Calculated properties

* GaBAs2 (11-20) (space group P3m1), film 3.7 angstroms in thickness: PBEsol+D3(BJ) (remark: doubtful: it includes the strain energy of another functional's geometry) surface energy 0.8 J/m2
* AgZn4 (101) (space group I4/mmm), film 8.2 angstroms in thickness: GAM density of states within about 0.2 eV of the Fermi level 0.360 states/eV per atom
* SrSbO2Cl (100) (space group Cmcm), film 8.5 angstroms in thickness: DFT (r2SCAN) calculated smallest direct gap 2.125 eV
* BeAg2SiS4 (space group I-4), Ga_Si, 1 in every 5 substituted: optB86b-vdW calculated widest gap near the Fermi level 2.127 eV, calculated gap between filled and empty levels 0.000 eV
* Rh2Si (space group Pnma), Ga_Si, 1 in every 8 substituted: r2SCAN+SOC density of states within about 0.4 eV of the Fermi level 0.641 states/eV per atom
* YNiGa2 (space group Cmcm): vdW-DF3-opt2 volume 17 Å³/atom; vs measured: volume = 17.18 Å³/atom (diffraction)
* TiCo2Al, (100) surface slab, ≈9-Å-thick layer, indices in the ordered crystal's lattice basis: vdW-DF-C09 (remark: doubtful: the cells may be in different spin or electronic states, so their differences needn't come from the stated change) density of states within about 0.2 eV of the Fermi level 0.986 states/eV per atom
* W2Ni3IrCo2 (space group Pm): v2-sregTM density of states within about 0.4 eV of the Fermi level 0.817 states/eV per atom
* Zr4N4TeSe (space group C2/m): PET-OMAD-S (machine-learned potential) shear modulus (Hill average) 70.87 GPa, Young's modulus (Hill average) 183.0 GPa, highest zone-centre vibration of the computed cell 649.7 cm⁻¹, energy of mixing from Zr2N2Se and Zr2N2Te in the P63/mmc structure 15.40 meV/atom, Poisson's ratio (Hill average) 0.291, longitudinal speed of sound in a polycrystal 6.011 km/s
* Pt2Si3 (space group P63/mmc), Au_Si (4-fold site), 1 in every 18 substituted: DFT (r2SCAN) density of states within about 0.4 eV of the Fermi level 0.254 states/eV per atom
* V2MoPd (space group P4/mmm), (110) surface, 8.7 Å film: r2SCAN+SOC surface energy 2.3 J/m2
* MgHfRhGa (space group F-43m): HSEsol density of states within about 0.4 eV of the Fermi level 0.371 states/eV per atom
* CuInTe2 (space group I-42d), Br substituting for Te, 1 in 16: hybrid DFT (HSE06) calculated widest gap near the Fermi level 0.793 eV, calculated gap between filled and empty levels 0.000 eV; vs measured: undoped CuInTe2 (I-42d): band gap = 0.95 eV
* Hf3ZrSe7Te (space group P3m1), V_Hf^{0} (site 2 of 3), 36-atom supercell, elemental reference states: HSE06+D3(BJ) (remark: doubtful: it includes the strain energy of another functional's geometry) defect formation energy 9.2 eV
* rock-salt CdS (space group Fm-3m): hybrid DFT (HSE06) calculated band gap 1.2 eV; vs measured: CdS (P63mc): band gap = 2.4 eV (bulk)
* Cs2K2ZnSb2 (space group R-3m): DFT (LDA) mean electron mass 0.23 m_e